Calculated properties

| compound | system | theory | computed width of the largest electronic gap close to E<sub>F</sub> [eV] | computed E<sub>LUMO</sub> − E<sub>HOMO</sub> [eV] | observed |
|---|---|---|---|---|---|
| CdI2-type hafnium disulfide | neutral Li<sub>i</sub>, (0001)-oriented, in-plane biaxial strain of -1%, supercell size 27 atoms | LDA | 0.673 | 0.000 | HfS2 (P-3m1): band gap = 2.06 eV (an indirect gap, at 20 K, by optical transmittance and thermoreflectance, on a single crystal) |